Calculated properties

We ran PBEsol on CdMgO₆W₂ (Pmn2₁) and found that its lattice constant a is 7.204 Å, its lattice constant b is 5.429 Å, its lattice constant c is 5.532 Å, its density is 9.216 g/cm³, its mean distance to the nearest neighbour is 2.022 Å and its shortest distance from Mg to its first shell of neighbours is 1.995 Å. When monoclinic AgO ((001) biaxial strain, ε = +0.8%) is calculated with PBE, the energy relative to the unstrained cell is 0.288 meV/atom and the mean in-plane stress, positive in tension is 0.594 GPa. When Al₅BN₈Y₂ (P3m1) is calculated with PBEsol, the hole mass (harmonic mean over directions) is 0.872 m_e. When AsGaInSb (R3m) ((0001) biaxial strain, ε = -2%) is calculated with PBE, the volume is 29.5 Å³ per atom. We ran PBE+D3(BJ) on CdS₃Sn (R3m) and found that its density of states within about 0.2 eV of the Fermi level is 0.238 states/eV per atom. We ran LAK on CN₂Nb₂Ti (Imm2) (+2.25% strain applied along the [001] axis) and found that its density of states within about 0.2 eV of the Fermi level is 0.317 states/eV per atom. We ran LDA on CNi₂S₂Te (P2₁) ((001) biaxial strain, ε = +1%) and found that its density of states within about 0.4 eV of the Fermi level is 0.562 states/eV per atom. We ran LDA on AlInO₃ (Pm3̄m) and found that its volume is 9.6 Å³ per atom. We ran HSE06@PBE on AgLiCaS2 (I-4m2) and found that its calculated smallest direct gap is 2.068 eV. When Ge₃S₂Se₂Sn (Pm) ((001) in-plane biaxial strain of +2.4%, no out-of-plane cell relaxation) is calculated with rVV10, the mean distance to the nearest neighbour is 2.545 Å, the shortest distance from Sn to its first shell of neighbours is 2.708 Å and the longest distance from Sn to its first shell of neighbours is 2.843 Å. We ran r²SCAN on Sr2ZrTiO6 (Pmm2) (at 2 GPa) and found that its volume is 13.1 Å³ per atom. We ran GFN1-xTB (tight binding) on β-N₄Si₃ (P6₃/m) (+2.4% strain applied along the [112̄0] axis) and found that its calculated smallest direct gap is 4.983 eV. As measured, unstrained N4Si3 (γ, spinel, Fd-3m) has a band gap of 5.05 eV. We ran PBE+D3(BJ) on MoS₈W₃ (Imm2) (-3% strain along the [100] axis, no transverse cell relaxation) and found that its calculated smallest direct gap is 1.411 eV. Experiment gives Mo0.25W0.75S2 (alloy, P63/mmc) an optical gap of 1.9 eV (1 layer, reflectance contrast at room temperature). When Al₂GaN₃ (Cm) (Cm-ordered, unlike-pair fraction 44%) is calculated with PBE, the lattice constant a is 11.58 Å, the lattice constant b is 3.157 Å, the lattice constant c is 7.477 Å, the density is 4.166 g/cm³, the mean distance to the nearest neighbour is 1.913 Å and the β of the conventional cell is 104.9 °. When Ag₂BrI (C2/m) (sheared by +3.6% between the [010] and [100] axes) is calculated with PBE (remark: doubtful), the hole mass (harmonic mean over directions) is 0.518 m_e. When Al₂AsBi (P3m1) is calculated with PBE (remark: doubtful), the elastic constant C44 is 21.91 GPa, the Poisson's ratio (Hill average) is 0.292, the longitudinal speed of sound in a polycrystal is 4.028 km/s, the transverse speed of sound in a polycrystal is 2.185 km/s and the elastic Debye temperature is 238.4 K.